Calculated properties

Crystal; Space group; Case; Functional; Remark; Result; experimental value
Fe2Ga2S5; P-3m1; -; r²SCAN+rVV10; not the ground state; volume 19 Å³ per atom; -
PbSSeZn; No. 186; at 3 GPa; hybrid DFT (HSE06); -; calculated smallest direct gap 2.252 eV; -
Nb10SnPb; C2/m; -2.25% uniaxial strain along [100], other dimensions held; HSEsol; -; calculated band gap 0.0 eV; -
LaYTa2O8; P2; +2.4% biaxial strain in the (001) plane; DFT (r2SCAN); -; "lowest optical phonon at the zone centre (negative if imaginary) 67.56 cm⁻¹; mean electronic relative permittivity 4.290; long-wavelength refractive index (mean over directions) 2.071"; -
Al2SeSi; No. 122; -; DFT-PBEsol; without LO-TO splitting; highest zone-center phonon 466 cm⁻¹; -
InNTi2; No. 160; -; MS-B86bl; -; "density of states within about 0.2 eV of the Fermi level 0.529 states/eV per atom; mean Fermi velocity 2.979 10⁵ m/s"; -
AlGaSi2O6; P31m; -; PBEsol+D3(BJ); -; electron effective mass 1.15 electron masses; -
AgAt4In; No. 82; -; WC; doubtful: it includes the strain energy of another functional's geometry; formation energy -0.4 eV per atom; -
AuGeSc; No. 216; uniaxial strain ∥ [111]: +0.8%; DFT-PBEsol; -; volume 20 Å³ per atom; unstrained AuGeSc (P63mc): volume 18.34 Å³/atom (diffraction)
Cs2AlCl5; P4/mmm; -; PBEsol+D3(BJ); -; "shear modulus (Hill average) 12.26 GPa; Young's modulus (Hill average) 30.22 GPa; elastic constant C11 34.21 GPa; elastic constant C12 2.24 GPa; elastic constant C13 12.63 GPa"; -
CGe3Si6; No. 8; uniaxial strain ∥ [001]: -1.5%; MACE-MPA-0 (machine-learned potential); -; lowest optical phonon at the zone centre (negative if imaginary) 96.18 cm⁻¹; -
Ag2Ga2S3Te; No. 5; (001) biaxial strain, ε = +3%; DFT-PBEsol; -; lowest optical phonon at the zone centre (negative if imaginary) 34.32 cm⁻¹; -
Al2GaIn3N6; No. 156; (0001) biaxial strain, ε = +2.4%; PET-OMAD-S (machine-learned potential); -; lowest optical phonon at the zone centre (negative if imaginary) 52.88 cm⁻¹; -
Pb3S4SeSn2; No. 160; -; PET-OMAD-S (machine-learned potential); -; bulk modulus 53 GPa; -
AgCaScF6; P3; -; vdW-DF2; -; bulk modulus 91 GPa; -
Lu2O3; Pnma; -; DFT (r2SCAN); -; volume 12 Å³ per atom; Lu2O3 (I213): volume 13.94 Å³/atom (diffraction)
ordered Al0.5In0.5P; No. 8; -; DFT (r2SCAN); -; "shear modulus (Hill average) 41.40 GPa; Young's modulus (Hill average) 105.7 GPa; highest zone-centre vibration of the computed cell 424.1 cm⁻¹; energy of mixing from InP and AlP in the P63mc structure 18.87 meV/atom; Poisson's ratio (Hill average) 0.277; Vickers hardness (empirical estimate) 6.252 GPa"; -
AlLaZn; No. 187; -; DFT (r2SCAN); -; "resistivity times mean free path, ρλ (in the basal plane) 20.10 10⁻¹⁶ Ω m²; resistivity times mean free path, ρλ (along c) 10.28 10⁻¹⁶ Ω m²"; -
NbP2; No. 12; -; PET-OMat-S (machine-learned potential); without LO-TO splitting; highest zone-center phonon 393 cm⁻¹; -
MgLi2SnS4; I-42m; -; mTASK; -; calculated band gap 4.0 eV; -
SrMgSi; P42/mmc; -; PET-OMat-S (machine-learned potential); -; formation energy -0.1 eV per atom; -
η-AuSn4; No. 68; uniaxial strain ∥ [100]: -3%; DFT (r2SCAN); -; lowest optical phonon at the zone centre (negative if imaginary) 36.27 cm⁻¹; -
Ac4AsBr2H4P; No. 12; -; r²SCAN+D3(BJ)-ATM; doubtful; hole mass (harmonic mean over directions) 0.456 m_e; -
Hf2O6PbSr; No. 44; +2% strain along the [001] axis, no transverse cell relaxation; r²SCANh; -; calculated band gap 4.7 eV; -